Compound & Symmetry & System & Method & Remark & Result & experiment \\
\hline
NbW$_{3}$Se$_{6}$Te$_{2}$ & Pm & - & PBE+D3(BJ) & - & unit cell dimension a 5.833 angstrom; unit-cell parameter b 3.372 angstrom; cell length c 12.97 angstrom; ρ$_{calc}$ 8.939 g cm⁻³; mean NN distance 2.573 angstrom; interaxial angle β in the conventional cell 90.75 deg & - \\
Cs$_{5}$Sr$_{2}$Bi$_{3}$ & I4/mmm & - & hybrid DFT (HSE06) & - & computed E$_{g}$ 0.38 eV & - \\
HfSnS$_{4}$ & Pc & - & PW91 & - & computed E$_{g}$ 0.39 eV & - \\
Si$_{5}$Ge$_{2}$Sn$_{3}$ & Cm & - & DFT (r2SCAN) & doubtful: the k-mesh, or the interpolation on it, may be too coarse & DOS near E$_{F}$ (about ±0.2 eV) 0.055 states/eV per atom & - \\
GeSi3O8 & C2 & - & HSE06@PBE & - & computed E$_{g}$ 6.74 eV & - \\
HfTiPt$_{2}$S$_{8}$ & C2/m & - & TASK & - & electron band mass 0.49 m0 & - \\
Zr$_{2}$Ni$_{2}$ZnGe & Amm2 & +2% uniaxial strain along [010], other dimensions held & DFT (PBEsol) & - & DOS near E$_{F}$ (about ±0.4 eV) 1.038 states/eV per atom; maximum site-projected spin moment 0.001 μ_B & - \\
Pd4C & Pm-3m & - & DFT-LDA & - & D(E$_{F}$) 0.871 states/eV per atom & - \\
wurtzite cadmium telluride & P6$_{3}$mc & - & PBE+D3 & - & cell volume per atom 35.1 A^3/atom & CdTe (F-43m): volume 34.01 Å³/atom (diffraction) \\
KBiTi$_{2}$O$_{6}$ & Pmm2 & - & DFT (PBE) & doubtful & ΔE$_{f}$ -2.48 eV per atom & - \\
InGaSeTe & R3m & - & PET-OMAD-S+D3(BJ) (machine-learned potential) & - & Voigt–Reuss–Hill shear modulus 19.87 GPa; E$_{VRH}$ 50.08 GPa; c$_{11}$ 74.30 GPa; c$_{12}$ 24.82 GPa; c$_{13}$ 16.83 GPa; c$_{33}$ 53.70 GPa & - \\
yttrium hexaboride (YB$_{6}$) & Pm$\bar{3}$m & - & BLYP & - & DOS near E$_{F}$ (about ±0.2 eV) 0.128 states/eV per atom; Voigt–Reuss–Hill shear modulus 77.55 GPa; E$_{VRH}$ 201.2 GPa; c$_{11}$ 436.1 GPa; c$_{12}$ 29.89 GPa; c$_{44}$ 35.28 GPa & Young's modulus 383 GPa \\
InGa4AlP6 & P3m1 & - & PBE0@PBE & - & computed E$_{g}$^dir 2.392 eV & - \\
La₂MnAlS₆ & P4/mmm & - & DFT (PBEsol) & doubtful & DOS near E$_{F}$ (about ±0.2 eV) 0.156 states/eV per atom; electron spin polarization in an energy window around E$_{F}$ -16.32 %; maximum site-projected spin moment 3.167 μ_B & - \\
wurtzite cadmium(II) sulfide & - & - & PET-OMat-S (machine-learned potential) & - & cell volume per atom 26.2 A^3/atom & volume 25.12 Å³/atom (diffraction) \\
Ca$_{3}$Pb & Pm$\bar{3}$m & -0.8% uniaxial strain along [001] & DFT (r2SCAN) & - & strain energy 0.382 meV per atom; uniaxial stress σ (positive in tension) -0.479 GPa & - \\